How well do first-principles methods describe C2H5Cl3O (Pca21)?

Volume: calculated: r2SCAN+rVV10 13.61 Å³/atom | measured: 14.84 Å³/atom (185 K, diffraction)